## AcAu2Cd4 (space group I4/mmm)
DFT (r2SCAN) results
volume: 23 Å³ per atom

## TaTeS (space group P-3m1)
r2SCAN+D4 results
volume: 24 Å³ per atom

## MgRh3 (space group Imm2)
DFT (r2SCAN) results
volume: 14 Å³ per atom

## ThCu4Al8 (space group I4/mmm)
DFT (r2SCAN) results
volume: 15 Å³ per atom

## Ce2GdSi2 (space group P4/mbm)
DFT (r2SCAN) results
volume: 26 Å³ per atom

## Mg16ZrSn8Ge7P32 (space group I-4)
r2SCANh results
volume: 24 Å³ per atom

## Y2Zn17 (space group R-3m)
DFT (r2SCAN) results
volume: 15 Å³ per atom
experiment: volume 16.07 Å³/atom (diffraction)

## GaVO3 (space group P63/mmc)
r2SCAN+U results
volume: 10 Å³ per atom

## TiIrZn (space group P-3m1)
DFT (r2SCAN) results
volume: 14 Å³ per atom

## CuCdAlS3 (space group Cm)
r2SCAN+rVV10 results
volume: 20 Å³ per atom

## SrAg8Ga4 (space group I4/mmm)
r2SCAN+rVV10 results
volume: 18 Å³ per atom

## BaHgSe2 (space group Pmc21)
r2SCAN+rVV10 results
volume: 31 Å³ per atom
experiment: volume 30.76 Å³/atom (153 K, diffraction)

## TaCoSi (space group Pnma)
r2SCAN+rVV10 results
volume: 13 Å³ per atom

## Li16Tl15AgZn16S32 (space group P1)
r2SCANh results
volume: 21 Å³ per atom

## ThTcGe2 (space group Pnma)
r2SCAN+rVV10 results
volume: 20 Å³ per atom

## KCeS2 (space group R-3m)
DFT (r2SCAN) results
volume: 28 Å³ per atom

## Pr2Mo3O12 (space group C2/c)
hybrid DFT (HSE06) results
volume: 15 Å³ per atom

## AlS (space group R3m)
DFT (r2SCAN) results
volume: 23 Å³ per atom

## HfTe4 (space group P21/m)
DFT (r2SCAN) results
volume: 36 Å³ per atom

## TbPdIn (space group P-62m)
DFT (r2SCAN) results
volume: 22 Å³ per atom

## KPb31Se32 (space group Pm-3m)
r2SCAN+rVV10 results
volume: 29 Å³ per atom

## Ag2CdSiSe4 (space group I-42m)
r2SCAN+rVV10 results
volume: 25 Å³ per atom

## Cu2MgSn3S8 (space group R-3m), treated as non-magnetic
DFT (r2SCAN) results
volume: 20 Å³ per atom

## Sr15RhGe16O48 (space group Fmm2)
r2SCANh results
volume: 11 Å³ per atom